Calculations on NaHg<sub>3</sub> (space group Pm-3m) (on the lattice of NaPb3) with DFT-PBEsol yield an incompressibility of 7 GPa.
With DFT-PBEsol, we obtain for TiMo<sub>2</sub>SnS<sub>8</sub> (space group C2/m) an incompressibility of 46 GPa.
With PW91, we obtain for zinc-blende CdS (space group F-43m) an incompressibility of 55 GPa. In the lab, CdS (P63mc) shows a bulk modulus of 64.3 GPa.
Calculations on HfSi<sub>3</sub>C<sub>4</sub> (space group P3m1) with SevenNet-0 (machine-learned potential) yield an incompressibility of 206 GPa.
Calculations on AlBAsSb (space group R3m) with DFT-PBE yield an incompressibility of 77 GPa.
Calculations on ScLuBiAlO<sub>6</sub> (space group R3) with SevenNet-l3i5 (machine-learned potential) yield an incompressibility of 144 GPa.
Calculations on L12 HfAl3 (space group Pm-3m) with MACE-MPA-0 (machine-learned potential) yield an incompressibility of 116 GPa.
Calculations on BaCaNb<sub>2</sub>O<sub>6</sub> (space group Fm-3m) (on the lattice of BaSrNb2O6) with MACE-MPA-0 (machine-learned potential) yield an incompressibility of 156 GPa.
Calculations on simple cubic bismuth (space group Pm-3m) with revPBE+D3 yield an incompressibility of 55 GPa. Experimentally, Bi (R-3m) has a bulk modulus of 31.6 GPa.
Calculations on TiMoN2 (space group P-6m2) with PET-MAD-S 1.6 (machine-learned potential) yield an incompressibility of 237 GPa.
With PET-MAD-S 1.6 (machine-learned potential), we obtain for In<sub>5</sub>PBiSb<sub>3</sub> (space group R3m) an incompressibility of 44 GPa.
Calculations on Ge2CdZnO4 (space group Cm) with MACE-MPA-0 (machine-learned potential) yield an incompressibility of 19 GPa.
Calculations on MoC (space group Fm-3m) (on the lattice of VC) with CHGNet 0.3.0 (machine-learned potential) yield an incompressibility of 612 GPa.
Calculations on rock-salt potassium bromide with DFT (r2SCAN) yield an incompressibility of 16 GPa. Measurements on it find a bulk modulus of 14.8 GPa (rocksalt, 293 K).
With PET-OMat-S (machine-learned potential), we obtain for ordered PbSi<sub>0.5</sub>Ge<sub>1.5</sub> (space group P3m1) an incompressibility of 43 GPa.
With DFT-PBEsol, we obtain for SbAl<sub>3</sub>PAs<sub>3</sub> (space group Pm) an incompressibility of 52 GPa.
Calculations on InGaAlAs<sub>3</sub> (space group P3m1) with DFT (LDA) yield an incompressibility of 68 GPa.
With PET-OMat-S (machine-learned potential), we obtain for Pt<sub>2</sub>Ni<sub>2</sub>GeSi<sub>3</sub> (space group Pm) an incompressibility of 159 GPa.
Calculations on Li2GeMoSe6 (space group R-3) with PET-MAD-S 1.6 (machine-learned potential) yield an incompressibility of 47 GPa.
Calculations on ordered Sr<sub>0.5</sub>Ca<sub>0.5</sub>O (space group P-6m2) with rigid-ion Morse (force field) yield an incompressibility of 91 GPa.
With PET-OMat-S (machine-learned potential), we obtain for Ga<sub>6</sub>N<sub>5</sub>P (space group P3m1) an incompressibility of 135 GPa.
With vdW-DF-C09, we obtain for scacchite (manganese(II) chloride) (on the lattice of CdCl2) an incompressibility of 15 GPa. In experiments on unstrained MnCl2 (R-3m), the bulk modulus is 17.8 GPa.
With DFT (LDA), we obtain for lead titanate (space group Pm-3m) (on the lattice of PbHfO3) an incompressibility of 98 GPa. Measurements on unstrained PbTiO3 (tetragonal perovskite, P4mm) find a bulk modulus of 85.7 GPa (X-ray diffraction).
With EAM (force field), we obtain for AgPt<sub>3</sub> (space group Pm-3m) (on the lattice of CuPt3) an incompressibility of 352 GPa.
Calculations on CaGa<sub>2</sub>Al<sub>2</sub> (space group Imm2) with MACE-MPA-0 (machine-learned potential) yield an incompressibility of 48 GPa.
Calculations on RbY<sub>2</sub>CuS<sub>4</sub> (space group Cmcm) with DFT-PBEsol yield an incompressibility of 59 GPa.
With DFT-PBEsol, we obtain for Sn3N4 (space group I-43d) an incompressibility of 77 GPa. Experimentally, Sn3N4 (Fd-3m) has a bulk modulus of 158 GPa (powder, high-pressure X-ray diffraction in argon).
With SevenNet-l3i5 (machine-learned potential), we obtain for CoCdO<sub>3</sub> (space group C2/c) an incompressibility of 117 GPa.
Calculations on Zr2N2S (space group P63/mmc) with PET-MAD-S 1.6 (machine-learned potential) yield an incompressibility of 159 GPa.
Calculations on Cd4HgSe5 (space group P63mc) with Stillinger-Weber (force field) yield an incompressibility of 53 GPa.
Calculations on InGaAlSb3 (space group P63mc) with PET-OMat-S (machine-learned potential) yield an incompressibility of 43 GPa.
Calculations on L12 SnNi3 (space group Pm-3m) with MACE-MPA-0 (machine-learned potential) yield an incompressibility of 170 GPa.